- Fe2ZrWO8 (Amm2): PET-OMat-S (machine-learned potential) (remark: not the ground state) bulk modulus 59 GPa
- Ge$_3$Si (No. 187), -2% uniaxial strain parallel to [0001]: PBE softest optical mode frequency at q = 0 (negative if unstable) 47.66 1/cm
- Y3TlZnP4 (P-43m), -1.6% biaxial strain in the (001) plane: PBE E$_{strain}$ 2.940 meV per atom, direction-averaged in-plane stress σ$_{ip}$ (positive for tension) -0.979 GPa
- CuMg$_4$O$_5$ (No. 139), biaxial ε$_∥$ = -1%, (001) plane: PET-OMat-S (machine-learned potential) E$_{strain}$ 1.511 meV per atom, direction-averaged in-plane stress σ$_{ip}$ (positive for tension) -2.553 GPa
- GaB$_3$N$_3$P (No. 156), using the AlB$_3$N$_3$P cell parameters: r2SCAN+rVV10 computed band gap 0.61 eV
- spinel Co$_2$NiO$_4$ (No. 227): r2SCAN electronic DOS in a window of about ±0.4 eV centered on the Fermi energy 0.420 states/eV per atom, spin polarization around the Fermi energy -99.23 %, largest atomic spin magnetic moment 1.551 μ_B
- BaSrSi4 (P2/m), +0.75% biaxial strain in the (010) plane: PBEsol volume per atom 24.1 Å^3/atom
- Al$_4$Ba (No. 139), biaxial ε$_∥$ = -1.5%, (100) plane: PBE unit-cell parameter c 11.15 angstrom, D$_{calc}$ 3.495 g cm⁻³, average distance from each atom to its closest neighbor 2.841 angstrom, smallest first-neighbour distance of barium 3.495 angstrom, distance from barium to the furthest atom in its first coordination sphere 3.638 angstrom, lattice strain perpendicular to the (100) planes 1.094 %; vs lab value: unstrained Al4Ba (I4/mmm): density 3.54 g/cm³ (X-ray density); unstrained Al4Ba (body-centred tetragonal, I4/mmm): a = 4.54, c = 11.16 Å
- Co$_3$La$_2$ (No. 64), +1.6% uniaxial strain parallel to [001]: PET-OMat-S (machine-learned potential) E$_{strain}$ 0.489 meV per atom, uniaxial stress σ (positive in tension) 0.539 GPa
- SnRu$_2$SeS$_2$ (No. 7): LAK (remark: doubtful: it includes the strain energy of another functional's geometry) heat of formation -0.37 eV/atom
- Hf2ZrTiO8 (C222), +1% biaxial strain in the (001) plane: PBE computed min. direct gap 3.054 eV
- cubic double perovskite MoFeBa$_2$O$_6$: WC magnetic moment 0.40 μB per atom; vs lab value: saturation moment per atom 0.37 μB (polycrystal, 8 K, SQUID magnetometry)
- Ti$_3$ScC$_4$ (No. 65), biaxial ε$_∥$ = -3%, (010) plane: PET-MAD-S 1.6 (machine-learned potential) volume per atom 10.3 Å^3/atom
- ScBiSeTe$_2$, nanosheet: PBEsol heat of formation -0.77 eV/atom
- Cu$_2$CsBr$_3$ (No. 63), at a pressure of 1 GPa: HSEsol computed min. direct gap 3.038 eV; vs lab value: Cu2CsBr3 (Cmcm) at ambient pressure: optical gap 3.89 eV (powder, photoluminescence excitation peak at room temperature)
- GeSi$_2$O$_6$ (No. 21), -1% uniaxial strain parallel to [001]: PBE E$_{strain}$ 0.376 meV per atom, uniaxial stress σ (positive in tension) -0.780 GPa
- AlMn$_2$B$_2$ MAB phase, without spin polarization: PBE electronic DOS in a window of about ±0.4 eV centered on the Fermi energy 0.616 states/eV per atom, energy relative to the FM-initialized state 7.48 meV per Mn atom
- In$_2$CuSe$_3$Br (No. 1), [100] axis strained by +2%, remaining dimensions unchanged: LDA computed band gap 0.54 eV
- Mg$_2$SiO$_4$ (No. 164), biaxial ε$_∥$ = -3%, (10$\bar{1}$0) plane: HSE06+D3(BJ) computed min. direct gap 6.855 eV; vs lab value: unstrained Mg2SiO4 (Pnma): optical gap 8.4 eV (optical absorption and reflectivity)
- SnGeSiN$_4$ (No. 8): PBEsol directionally averaged hole effective mass (harmonic mean) 0.648 mₑ
- ZnMgO$_2$ (No. 156), -1.5% uniaxial strain parallel to [0001]: PBEsol volume per atom 11.8 Å^3/atom
- RuNiGe4 (R-3m): PBEsol volume per atom 15.9 Å^3/atom
- GaInNi$_2$O$_5$ (No. 194): PBE+U magnetic moment 0.00 μB per atom
- indium gallium aluminum oxide (In2GaAlO6) (P-6m2): HSE06@PBE computed min. direct gap 3.766 eV